DFT results

BeSiO3 in Ibam, No. 72
functional: r2SCAN
ΔHf: -2.99 eV atom⁻¹

zirconium cobalt in Cmcm, No. 63, spin-unpolarized
functional: r2SCAN
ΔHf: -0.18 eV atom⁻¹
lab value: ZrCo (Pm-3m): formation enthalpy -71.6 kJ/mol (298 K, direct synthesis calorimetry)

AsCl7 in R3m, No. 160
functional: r²SCAN+rVV10
ΔHf: -0.45 eV atom⁻¹

Pd15Tl4Pb in P4/mmm, No. 123
functional: r2SCAN
ΔHf: -0.23 eV atom⁻¹